| Formula | Space group | System | Theory | Surface energy [J/m2] | experiment |
|---|---|---|---|---|---|
| (100) tetragonal Sr2HfTiO6 surface | I4/m, No. 87 | 5.7 Å slab | DFT (PBE) | 0.88 | - |
| (010) monoclinic Ba2LaNbO6 surface | C2/m, No. 12 | 12.3 Å slab | DFT (PBE) | 0.92 | - |
| (10-10) alpha-GaN surface | - | 11.2 Å slab | Tersoff (force field) | 1.83 | - |
| (110) orthorhombic AuIn4 surface | Ccce, No. 68 | 8.5 Å slab | PET-OMat-S (machine-learned potential) | 0.43 | - |
| (11-20) rhombohedral LaGaO3 surface | R-3c, No. 167 | 11.2 Å slab | MACE-MPA-0 (machine-learned potential) | 0.96 | - |
| (010) monoclinic Bi3SbS2Te4 surface | Cm, No. 8 | 8.5 Å slab | DFT-LDA | 0.50 | - |
| (101) γ-TiCu surface | P4/nmm, No. 129 | 16.6 Å slab | EAM (force field) | 1.65 | - |
| (110) double perovskite Ba2ZnMoO6 surface | - | 11.6 Å slab | DFT (PBE) | 0.69 | - |
| (110) tetragonal BTaO4 surface | I4_1/amd, No. 141 | 6.6 Å slab | DFT (PBEsol) | 1.72 | - |
| (001) monoclinic Ru2GeSi surface | P2_1, No. 4 | 14.3 Å slab | DFT (PBEsol) | 2.46 | - |
| (11-20) rhombohedral MgSnAs2 surface | R3m, No. 160 | 6.4 Å slab | DFT (PBEsol) | 0.59 | - |
| (111) bcc Mo surface | - | 4.5 Å slab | PET-MAD-S 1.6 (machine-learned potential) | 3.26 | Mo (Im-3m): mean surface energy = 3 J/m² |